Calculated properties

Calculations on Al2Se3 in R-3m with r²SCAN+rVV10 yield a cell volume per atom of 22 Å³ per atom. Experiment gives Al2Se3 (Cc) a volume of 24.63 Å³/atom (diffraction).
Calculations on Mo$_{2}$CrMn$_{3}$ in R$\bar{3}$m (biaxial ε$_{∥}$ = +1%, (0001) plane) with vdW-DF-cx yield a density of electronic states g(E) within roughly 0.2 eV on either side of the Fermi level of 1.481 states/eV per atom, an energy difference ΔE with respect to the unstrained lattice of 3.771 meV atom⁻¹ and an average in-plane stress (tensile positive) of 4.662 GPa.
With HSE, we obtain for BaMg$_{2}$Cu$_{2}$ in I4/mmm (under uniaxial strain of -1.5% in the [001] direction) (remark: doubtful) an energy difference ΔE with respect to the unstrained lattice of 0.400 meV atom⁻¹.
Calculations on Hf2Cu3Ga in R-3m with r²SCAN yield a cell volume per atom of 15 Å³ per atom.
With PBEsol+SOC, we obtain for Sc4Fe3Ru in Im-3m a density of electronic states g(E) within roughly 0.4 eV on either side of the Fermi level of 1.302 states/eV per atom, a highest spin moment of any atom of 1.102 Bohr magnetons, a maximum on-site orbital magnetic moment (absolute value) of 0.068 Bohr magnetons and a ΔE$_{mix}$ vs. Pm$\bar{3}$m ScFe and Pm$\bar{3}$m ScRu of 2.331 meV atom⁻¹.
With GGA-PBEsol, we obtain for CaTiCu2 in P4/mmm a lowest ω$_{opt}$(Γ) (< 0 if imaginary) of 122.2 cm⁻¹.
Calculations on V3Te2 in I4/mmm with rVV10 yield a C$_{33}$ of 68.88 GPa, a C$_{44}$ of 9.75 GPa and a ν$_{H}$ of 0.306.
Calculations on TaW$_{2}$Cr in Imm2 with MACE-MPA-0 (machine-learned potential) yield a cell volume per atom of 16 Å³ per atom.
With r²SCAN, we obtain for Ra$_{2}$LaOsO$_{6}$ in Fm$\bar{3}$m (remark: not the ground state; without LO-TO splitting) a highest optical phonon frequency at Γ of 763 cm⁻¹.
With r²SCAN-L, we obtain for Cu$_{2}$GeTe$_{3}$ (copper germanium telluride) in Imm2 a density of electronic states g(E) within roughly 0.2 eV on either side of the Fermi level of 0.171 states/eV per atom.
Calculations on In2AlP2Sb in Cm with r²SCAN yield an enthalpy of formation of -0.4 eV/atom.
Calculations on Ti$_{2}$ZnN MAX phase (biaxial ε$_{∥}$ = -1%, (0001) plane) with HSE yield a lowest ω$_{opt}$(Γ) (< 0 if imaginary) of 86.81 cm⁻¹.